Calculated properties

Calculations on eta-AuSn4 [Ccce] (-0.8% biaxial strain in the (010) plane) with AM05 yield an atomic volume of 25.2 Å³ per atom. Experimentally, unstrained AuSn4 (Aea2) has a volume of 24.84 Å³/atom (diffraction).